First-principles data

* Sn2SeI2 in R-3m, No. 166: r2SCAN+rVV10 formation energy from the elements -0.48 eV per atom
* Y6C2I7 in C2/m, No. 12: r2SCAN+rVV10 maximum local magnetic moment 0.06 μB, magnetic polarization J 0.02 T, absolute DOS spin polarization at EF 4 %
* CaGaSi in P-6m2, No. 187, metal: Ca: r2SCAN meta-GGA lower limit of the electrochemical stability window vs. Ca 0.57 V, Ca capacity of the first reduction step 97 mAh/g, oxidation potential vs. Ca metal 0.65 V, Qox (first step, Ca extraction) 97 mAh/g
* AcAlGeO5 in Pbam, No. 55: r2SCAN meta-GGA formation energy from the elements -2.86 eV per atom
* LaNi5Sb3 in P4/mmm, No. 123: r2SCAN meta-GGA net magnetic moment μ 0.00 μB per atom
* Nb12AlGe2Te in Fm-3, No. 202: r2SCAN meta-GGA logarithmic average phonon frequency ω_log in r2SCAN 17.0 meV, r2SCAN London penetration depth λL in the clean limit 100 nm, intrinsic coherence length ξ0 from r²SCAN 4 nm, r2SCAN superconducting gap anisotropy on the Fermi surface 24 %, λ⟨ω²⟩ (r2SCAN) 574 meV²
* BaBiO2Cl in Cmcm, No. 63: HSE06 hybrid DFT theoretical VBM–CBM gap 4.34 eV [measured: band gap = 3.71 eV (powder, UV-vis diffuse reflectance)]
* WAl2 in Fm-3m: HSE06 hybrid DFT volume 19.0 A^3/atom
* Rb3CrN3 in Cmcm, No. 63: r2SCAN meta-GGA formation energy from the elements -0.30 eV per atom
* rubidium chloride (RbCl) in Pm-3m, No. 221: r2SCAN meta-GGA D_calc 3.30 g/cm^3, formation energy with respect to competing phases 21 meV per atom, cohesive energy (E_coh) 3.23 eV per atom [measured: RbCl (Fm-3m): density = 2.86 g/cm³, cohesive energy = 3.35 eV per atom (from formation heats)]
* NaZn4SbTe3 in P63mc, No. 186: r2SCAN meta-GGA D_calc 5.36 g/cm^3, formation energy with respect to competing phases 42 meV per atom, cohesive energy (E_coh) 2.29 eV per atom
* Na3PO3S in R3c: r2SCAN meta-GGA volume 15.3 A^3/atom
* Rb3NbTe4 in Cmc21: r2SCAN+rVV10 lowest zone-centre optical mode frequency 19 cm⁻¹, highest Γ-point phonon frequency including LO–TO splitting 265 cm⁻¹
* Mg2PdB2 in P-6m2: r2SCAN meta-GGA theoretical VBM–CBM gap 0.00 eV
* MAX-phase Ti2AlN: r2SCAN meta-GGA formation energy from the elements -1.29 eV per atom
* Na5Li2Hg in P4/mmm: r2SCAN meta-GGA energy width of the hyperbolic regime 0.00 eV, C* 2, CIE 1976 lightness (L*) 95, CIE a* -1, colour coordinate b* 2, lowest principal plasma energy 5.50 eV
* Zn2Sn4As5 in P-3m1, No. 164: r2SCAN+rVV10 largest principal plasma frequency 5.53 eV, difference between the maximum and minimum plasma frequencies 1.31 eV
* BaGaSiH in P3m1, No. 156: r2SCAN with independent particles and r2SCAN's gap, at long wavelengths static birefringence Δn (IPA) 0.497, zero-frequency IPA refractive index n(0) 3.73
* MgIn2 in P-3m1, No. 164: r2SCAN meta-GGA D_calc 5.80 g/cm^3, formation energy with respect to competing phases 43 meV per atom, cohesive energy (E_coh) 2.23 eV per atom, DOS at EF 0.39 per eV per atom
* KBi in P4/mmm, No. 123: vdW-DF-cx formation energy from the elements -0.35 eV per atom
* Sb4S5I2 in C2, No. 5: r2SCAN+rVV10 volume 29.4 A^3/atom
* AlWO4 in Immm, No. 71: r2SCAN, at 300 K with vibrations V(300 K) from r2SCAN with phonon contributions 10.03 A^3/atom [measured: AlWO4 (C2/m): volume = 9.78 Å³/atom (diffraction)]
* ThTiBr8 in P-43m, No. 215: r2SCAN+rVV10 D_calc 3.46 g/cm^3, formation energy with respect to competing phases 208 meV per atom, cohesive energy (E_coh) 3.76 eV per atom
* NaAuTe in Pnma: r2SCAN meta-GGA clamped-ion dielectric permittivity ε(∞) 7.00
* orthorhombic sodium tantalate in Pnma, No. 62: r2SCAN meta-GGA (remark: without LO-TO splitting) highest optical phonon frequency at Γ 948 cm⁻¹
* H2B2P2O7 in C2/c, No. 15: r2SCAN meta-GGA formation energy from the elements -1.99 eV per atom
* Na2AgCd5 in I4/mmm, No. 139: r2SCAN meta-GGA volume 21.9 A^3/atom
* Rb6Cd8O11 in P21/c, No. 14, temperature: 300: r2SCAN meta-GGA fractional four-phonon contribution to the inverse lifetime of heat-carrying phonons at 300 K from Boltzmann transport theory at the r2SCAN level 13 %, phonon mean-free-path at a normalised accumulated thermal conductivity of 0.5 at 300 K (Peierls–Boltzmann equation, r²SCAN) 8.2 nm
* Hg2InSe3I in P21, No. 4: r2SCAN meta-GGA ε∞ (r2SCAN) 7.76
* LiAlSbN3 in P21, No. 4: HSE06 hybrid DFT theoretical smallest direct band-gap energy Eg,dir 3.35 eV
* LiSrN in R3m, No. 160: HSE06 hybrid DFT theoretical VBM–CBM gap 2.13 eV
* HgBe2F6 in C2/c, No. 15: r2SCAN meta-GGA theoretical VBM–CBM gap 3.70 eV